crystal; space group; case; functional; remark; result; measured
zinc-blende carborundum; -; (110) surface plane, slab thickness 7.7 Å, H-passivated; DFT-LDA; -; calculated band gap 2.0 eV; bulk SiC (3C, F-43m): band gap 2.36 eV (300 K)
CsCl-type IrGa; Pm-3m, no. 221; -; DFT-LDA; -; volume 14 Å³/atom; volume 13.55 Å³/atom (diffraction)
Nb2WMoS8; Cm; sheet, 1 layer; PBE+D3(BJ); -; "mean distance to the nearest neighbour 2.422 Å; height between the outermost atoms 3.145 Å; lattice constant a 3.244 Å; lattice constant b 11.26 Å"; -
α-potassium hydrogen fluoride; I4/mcm, no. 140; neutral potassium vacancy (VK), 32-atom host supercell; DFT (PBEsol); -; "mean outward shift of the defect site's first shell of neighbours 0.151 Å; largest shift of a host atom 0.247 Å"; -
Cu12AlZnBi2; P-6m2, no. 187; lead on the bismuth site (PbBi), dopant: Pb, 25%; DFT (PBEsol); -; "lattice constant a 5.473 Å; lattice constant c 8.394 Å; mean distance from the doped site to its 12 nearest neighbours 2.727 Å; change in volume per atom -0.565 %"; -
Mo2Te3S; Cm, no. 8; freestanding sheet, 2 ML; HSE06@PBE; doubtful; ionization energy 4.5 eV; -
bronze-phase titanium(IV) oxide; -; (100) surface plane, t_film = 17.5 Å; BLYP; doubtful: it includes the strain energy of another functional's geometry; surface energy 0.7 J/m2; TiO2 (rutile, P42/mnm): mean surface energy 2.2 J/m² (anhydrous surface)
zinc-blende indium monophosphide; -; (110) surface plane, t_film = 10.4 Å; DFT (PBEsol); -; "mean distance to the nearest neighbour 2.525 Å; distance between the film's outermost nuclei 8.764 Å; shortest distance between two atoms 2.506 Å"; -
h-TiAl2; -; (010) surface plane, t_film = 18.2 Å; revPBE; -; work function 3.9 eV; -
alpha-TiPt; -; (001) surface plane, t_film = 19.3 Å; EAM (force field); -; surface energy 1.6 J/m2; -
wurtzite indium mononitride; -; -; PBE+D3; -; energy of formation -0.1 eV/atom; formation enthalpy -17 kJ/mol
ScSbSeTe2; R3m; sheet, 2 layers; PBE+D3(BJ); -; cleavage energy 0.8 J/m2; -
TaNbN2; P-6, no. 174; carbon on the nitrogen site (CN), dopant: C, 5.56%; DFT (PBE); -; density of states within about 0.4 eV of the Fermi level 0.100 states/eV per atom; -
NbNiSi; P42/mmc; (101) surface, 13.2 Å film; AM05; doubtful: it includes the strain energy of another functional's geometry; surface energy 1.8 J/m2; -
Ca6As3BrCl2; P31m, no. 157; -; DFT (PBEsol); -; "mean electronic relative permittivity 5.224; long-wavelength refractive index (mean over directions) 2.286"; -
Ni3Al4; C2/m; (001) surface, 13.6 Å film; DFT (PBEsol); -; work function 4.4 eV; -
boron nitride; P-6m2, no. 187; freestanding sheet, 2 ML; HSE06@PBE; -; calculated band gap 5.7 eV; BN (P-6m2): optical gap 5.83 eV (film, 1 layer, UV-vis absorption)
indium(II) telluride; P63/mmc, no. 194; -; LDA (VWN); doubtful: the gap is so narrow that the bands may be crossed or inverted; calculated smallest direct gap 0.131 eV; InTe (P63/mmc): band gap 1.8 eV (film, 2 layers, scanning tunnelling spectroscopy)
AlB2-type tantalum diboride; P6/mmm, no. 191; neutral oxygen interstitial (O_i), 24-atom host supercell; DFT (r2SCAN); -; density of states within about 0.4 eV of the Fermi level 0.265 states/eV per atom; -
PbSi3C3Sn; Pm, no. 6; -; AM05; -; density of states within about 0.4 eV of the Fermi level 0.177 states/eV per atom; -
SnSiO4; P2, no. 3; chlorine on the oxygen site (ClO) (site 2 of 6), dopant: Cl, 4.17%; DFT (PBEsol); -; "lattice constant a 5.876 Å; lattice constant b 5.279 Å; lattice constant c 8.571 Å; mean distance from the doped site to its 2 nearest neighbours 2.196 Å; change in volume per atom 3.963 %"; -
tiemannite (mercury(II) selenide); -; (110) surface plane, t_film = 8.9 Å; DFT (PBE); -; surface energy 0.1 J/m2; -
GaAl2SbAs2; I-4m2, no. 119; (100) surface plane, t_film = 8.4 Å; HSE06@PBE; -; ionization energy 5.2 eV; -
CdZnSSe; R3m, no. 160; gallium on the zinc site (GaZn) (next to 4 S), 1 out of 8; DFT (PBEsol); -; substitution energy 1.0 eV; -
TaRuN; P4/nmm, no. 129; -; PET-OMat-S (machine-learned potential); -; bulk modulus 285 GPa; -
CsCl-type LiAg; Pm-3m; (110) surface, 11.2 Å film; PET-OMat-S (machine-learned potential); -; surface energy 0.6 J/m2; -
NaAg2SbS4; I-42m, no. 121; -; PBE+D3(BJ); -; mean electron mass 0.16 m_e; -
potassium azide; C2/m, no. 12; -; DFT (PBEsol); doubtful; lattice constant a 7.206 Å; -
MgCd2ZnTe3Se; P1; -; DFT (PBEsol); -; mean electron mass 0.09 m_e; -
NbMo; Cmmm; (010) surface, 11.5 Å film; AM05; -; work function 4.1 eV; -
LuGaO3; P63cm, no. 185; tin on the lutetium site (SnLu) (site 1 of 2), 1 out of 6; mBJ; -; "calculated widest gap near the Fermi level 3.622 eV; calculated gap between filled and empty levels 0.000 eV"; -
rock-salt hafnium(III) nitride; Fm-3m, no. 225; (001) surface plane, t_film = 13.5 Å; BLYP; -; calculated band gap 0.0 eV; bulk HfN (Fm-3m): band gap 0 eV (a metal, no gap)